First-principles data

At the DD-PBE0 level, N-site O (6-fold site) in Mg3MnN3 (#63) (1 in 12) shows a calculated largest energy gap near the Fermi level of 0.942 eV, a calculated E_LUMO − E_HOMO of 0.942 eV, a total spin magnetic moment of the cell of 1 Bohr magnetons and a largest local spin magnetic moment μ_spin of 2.475 Bohr magnetons.
According to PBEsol, Pt-site Cu (site 4 of 4) in ordered TiPtGe0.75Si0.25 (#160) (1 in 12) (remark: doubtful) has a calculated largest energy gap near the Fermi level of 0.803 eV.
At the HSE06 level, S substituting for Se in Pb2SeTe (Pmm2) (1 in 8) shows a calculated largest energy gap near the Fermi level of 0.871 eV and a calculated E_LUMO − E_HOMO of 0.871 eV. Measurements on undoped PbSe0.5Te0.5 (alloy, Fm-3m) find a band gap of 0.3 eV (300 K, optical gap).
According to DD-RSH-CAM, Zn-site Cd (site 1 of 4) in Zn6SeTe5 (#25) (1 in 12) has a calculated largest energy gap near the Fermi level of 2.249 eV and a calculated E_LUMO − E_HOMO of 2.249 eV.
At the PBE0-1/3 level, Ga-site H in IGZO (#160) (1 in 4) shows a calculated largest energy gap near the Fermi level of 2.165 eV, a total spin magnetic moment of the cell of 2 Bohr magnetons and a largest local spin magnetic moment μ_spin of 0.488 Bohr magnetons. Measurements on undoped InGaZnO4 (R-3m) find a band gap of 3.27 eV (powder, optical gap).
At the r2SCAN0 level, a neutral Te vacancy defect (site 3 of 4) in Sn3Ge3Se2Te4 (#1) (24-atom cell) (remark: doubtful: the k-mesh, or the interpolation on it, may be too coarse) shows a calculated largest energy gap near the Fermi level of 0.975 eV and a calculated E_LUMO − E_HOMO of 0.975 eV.
At the GW (G0W0 from HSE06) level, rhombohedral BaBiO3 (R-3) shows a calculated largest energy gap near the Fermi level of 1.034 eV and a calculated E_LUMO − E_HOMO of 1.034 eV.
At the HSE06 level, Mo2SSeTe2 (P1) shows a calculated largest energy gap near the Fermi level of 1.112 eV and a calculated E_LUMO − E_HOMO of 1.112 eV.